Compound, Space group, System, Method, Remark, Result, observed
zinc-blende ZnSe, -, "(110) facet, 8.1 Å thick layer", MACE-MPA-0+D3(BJ) (machine-learned potential), -, E_surf 0.55 J m⁻², "surface energy 0.6 J/m² ((110) face, fracture energy, fracture experiments)"
ordered InP0.5As0.5, P-4m2, "point defect Sn_As, 25% Sn substitution", DFT (PBEsol), -, theoretical energy separation between the highest filled and lowest empty states 0.000 eV, -
ordered W0.5Mo0.5Si2, Cmmm, "(010) facet, 11.7 Å thick layer", DFT (r2SCAN), -, DOS within ~0.2 eV of E_F 0.291 states/eV per atom, -
NiAl3, Cmmm, "point defect Va_Al^{×} (next to 8 Al and 4 Ni), nickel-rich, 48 atoms/cell", DFT (r2SCAN), -, ΔE_f 0.71 eV, -
CSi3, P3m1, "P substituting for C (site 1 of 2), 1 in 8", SCAN, doubtful: it includes the strain energy of another functional's geometry, ΔE_sub -0.35 eV, -
Na3VO4, I-42m, "(100) facet, 10.0 Å thick layer", DFT (LDA), -, electron affinity (EA) 2.91 eV, -
YNaOS, P3m1, "(11-20) surface, 6.4 Å film", DFT (PBE), doubtful: it includes the strain energy of another functional's geometry, E_surf 0.43 J m⁻², -
Ta3Zr2NbN3, Cm, -, DFT (PBEsol), -, DOS within ~0.4 eV of E_F 0.356 states/eV per atom; mixing energy relative to TaNbN and TaZrN in the P31m structure -11.93 meV atom⁻¹, -
LaSO, Cmce, "(110) facet, 5.4 Å thick layer", PBE0@PBE, -, theoretical band gap 4.07 eV, "LaSO (Cmce): optical gap 2.56 eV (the onset of absorption within the sulphur pairs, at an unstated temperature, by diffuse reflectance, on a powder)"
ScInCS, P3m1, "point defect Va_S^{×}, supercell of 36 atoms", r²SCANh, -, theoretical widest band gap in the vicinity of the Fermi level 1.529 eV; theoretical energy separation between the highest filled and lowest empty states 1.529 eV, -
ordered Ta0.5Nb0.5Tc, Fm-3m, -, DFT (PBEsol), -, mean Fermi velocity ⟨v_F⟩ 5.163 10⁵ m/s, -
Co2NiSi6, C2/m, -, DFT (r2SCAN), -, DOS within ~0.4 eV of E_F 0.224 states/eV per atom, -